formula; symmetry; theory; remark; heat of formation [eV/atom]; measured
Zn₂PbO₄; Fd3̄m; LDA; doubtful: it includes the strain energy of another functional's geometry; -1.43; -
YGaO₃; Pcca; MACE-MPA-0+D3(BJ) (machine-learned potential); -; -2.89; -
ScAlN₂; R3̄m; LDA; -; -1.89; -
HfTaN₂; P6₃/mmc; optPBE-vdW; -; -1.44; -
dititanium nitride (Ti₂N); Cmcm; HSE06; doubtful: it includes the strain energy of another functional's geometry; -1.39; Ti2N (P42/mnm): formation enthalpy = -397.4 kJ/mol (handbook value quoted as experimental)
ZrIn2Zn; I4/mmm; TPSS; -; -0.19; -
Cu₄SiGeS₄Te₂; Cm; PBEsol; -; -0.29; -
Ag2P2O7; C2/m; N12; -; -1.45; -
Y₂LuAlO; P4/mmm; MS0; -; -1.41; -
Nb₆PdGa; Pm3̄; LDA; doubtful: it includes the strain energy of another functional's geometry; -0.18; -
BiTlF₆; R3̄; SevenNet-l3i5 (machine-learned potential); -; -2.17; -
TiNiCuAl; F-43m; PBEsol; -; -0.50; -